Computed values

optB86b-vdW run on orthorhombic NaClO4 [No. 63] finished: mean atomic volume = 13.4 Å³ per atom [experimental value: volume 13.58 Å³/atom (diffraction)]
r²SCAN run on RbCoBr3 (rubidium cobalt bromide) [No. 194] finished: mean atomic volume = 29.8 Å³ per atom
HSE06 run on GeO2 [No. 63] finished: mean atomic volume = 10.3 Å³ per atom [experimental value: GeO2 (P42/mnm): volume 9.20 Å³/atom (diffraction)]
r²SCAN run on CaCu3Rh4O12 [Im-3] finished: mean atomic volume = 10.1 Å³ per atom